DFT results

| compound | space group | case | functional | result | experiment |
|---|---|---|---|---|---|
| half-Heusler LiZnAs | F-43m | - | PBE | volumetric mass density 4.591 g/cm^3; mean nearest-neighbor separation 2.586 Å; cell parameter a 5.972 Å; mean As-site bond distance (CN = 8) 2.586 Å | density = 4.58 g/cm³ (zincblende), a = 5.939 Å (powder, X-ray diffraction) |
| HfTiO₄ | No. 47 | +2% equibiaxial strain in (001), other strain components zero | PBEsol | elastic strain energy 16.28 meV atom⁻¹; mean in-plane stress σ_∥ (positive = tensile) 11.19 GPa | - |
| SrTiO₃ | No. 38 | uniaxial [001] strain of +3% | PBE | cell parameter a 3.894 Å; b-axis length 5.597 Å; c-axis length 5.781 Å; volumetric mass density 4.837 g/cm^3; mean nearest-neighbor separation 2.041 Å; minimum first-shell distance around Sr 2.660 Å | unstrained SrTiO3 (Pm-3m): density = 5110 kg/m³ (298 K) |
| InGaAlN₃ | No. 8 | - | PET-OMat-S+D3(BJ) (machine-learned potential) | volume per atom 12.5 Å3/atom | - |